Computed values

stolzite (lead(II) tungstate) by PBE+D3 (remark: D3 may have made this false) -> formation energy -1.96 eV/atom; vs lab value: formation enthalpy = -1121 kJ/mol (298 K, Kubaschewski's thermochemical tables)